First-principles data

AlB$_{4}$N$_{4}$P [Cm] was studied in DFT-LDA, where its mean electron mass equals 0.48 m_e.
CoTiAl [I4mm] was studied in GGA-PBEsol, where its elastic constant C13 equals 126.7 GPa, its elastic constant C33 equals 196.2 GPa, its elastic constant C44 equals 98.58 GPa, its Drude plasma energy (mean over directions) equals 3.488 eV, its Drude plasma energy (in the basal plane) equals 3.355 eV and its Drude plasma energy (along c) equals 3.739 eV.
Within Stillinger-Weber (force field), zinc monosulfide [P3m1] ((0001) plane strained biaxially by -1.2%) is found to have a volume of 19.6 Å³/atom. When unstrained ZnS (10-layer polytype, P63mc) is measured, the volume is 19.76 Å³/atom (diffraction).
Mg$_{2}$AuCu$_{3}$ [R$\bar{3}$m] was studied in r²SCAN, where its density of states within about 0.2 eV of the Fermi level equals 0.407 states/eV per atom.
Within GGA-PBE, KLaHf$_{2}$O$_{6}$ [P4/mmm] is found to have a volume of 14.2 Å³/atom.
gallium monophosphide was studied in GGA-PBEsol, where its mean electron mass equals 0.31 m_e. As measured, it has an electron mass of 0.25 m_e (n-type, cyclotron mass, B along [100], pulsed-field cyclotron resonance).
ordered AlP$_{0.4}$As$_{0.4}$Sb$_{0.2}$ [Imm2] was studied in r²SCAN, where its mean electron mass equals 0.36 m_e.
Eu$_{3}$AlO$_{4}$F [I4/mcm] was studied in PBE+U, where its net moment equals 2.33 μB/atom.
B2 RuTi [Pm$\bar{3}$m] was studied in GGA-PBE, where its density of states within about 0.2 eV of the Fermi level equals 0.257 states/eV per atom and its mean Fermi velocity equals 7.056 10⁵ m/s.
ordered Ge$_{0.375}$Si$_{0.625}$ [P3m1] ((0001) plane strained biaxially by -1%) was studied in DFT-LDA, where its energy relative to the unstrained cell equals 2.877 meV/atom and its mean in-plane stress, positive in tension equals -2.307 GPa.
MgNiTi$_{2}$O$_{6}$ [R3] (ε$_{biax}$ = +2% in the (0001) plane, all other strains zero) was studied in HSE, where its largest spin moment on one atom equals 1.718 μB.
AuInSe$_{2}$ [P3m1] was studied in RPBE+D3 (remark: doubtful: it includes the strain energy of another functional's geometry), where its energy of formation equals -0.21 eV/atom.
cubic potassium metaaluminate (at the lattice parameters of RbAlO$_{2}$) was studied in HSE06@PBE, where its calculated band gap equals 4.43 eV.
AuAgIn$_{2}$Sn$_{6}$ [C2] was studied in PBE+rVV10L, where its density of states within about 0.2 eV of the Fermi level equals 0.403 states/eV per atom.
Within r²SCAN, trisilicon tetranitride [Fd$\bar{3}$m] (at the lattice parameters of Ge$_{3}$N$_{4}$) is found to have a calculated smallest direct gap of 3.310 eV. In the lab, unstrained Si3N4 (γ, spinel, Fd-3m) shows a band gap of 5.05 eV (direct).
Ru$_{2}$MoGe$_{2}$Si$_{4}$ [Cm] was studied in PET-OMAD-S (machine-learned potential) (remark: without LO-TO splitting), where its top optical phonon equals 438 cm-1.
Within rev-vdW-DF2, In$_{2}$B$_{2}$N$_{3}$Sb [Cm] is found to have a calculated band gap of 0.00 eV.
ZrCoSb [F-43m] (on the lattice of ZrCoBi) was studied in GGA-PBE, where its mean distance to the nearest neighbour equals 2.692 Å and its mean distance from the Sb site to its 4 nearest neighbours equals 2.692 Å.
cubic lanthanum gallium oxide was studied in GGA-PBEsol, where its bulk modulus equals 195 GPa. When LaGaO3 (Pnma) is measured, the bulk modulus is 165 GPa (second-order Birch-Murnaghan fit to published V-P data).
ordered Ba$_{0.5}$Sr$_{0.5}$O$_{2}$ [I422] was studied in HSE, where its calculated smallest direct gap equals 4.240 eV.
α-quartz GeO2 [P3221] was studied in revPBE, where its mean electron mass equals 0.49 m_e.
Within GGA-PBEsol, NaMgSb [P4/nmm] is found to have a calculated smallest direct gap of 1.080 eV.
Within GGA-PBE, YInN$_{2}$ [R$\bar{3}$m] is found to have a calculated smallest direct gap of 1.696 eV.
Within GGA-PBE, α-GaAsO4 [P3121] (+1% biaxial strain in the (0001) plane) is found to have a strain normal to the (0001) plane of -0.537 %.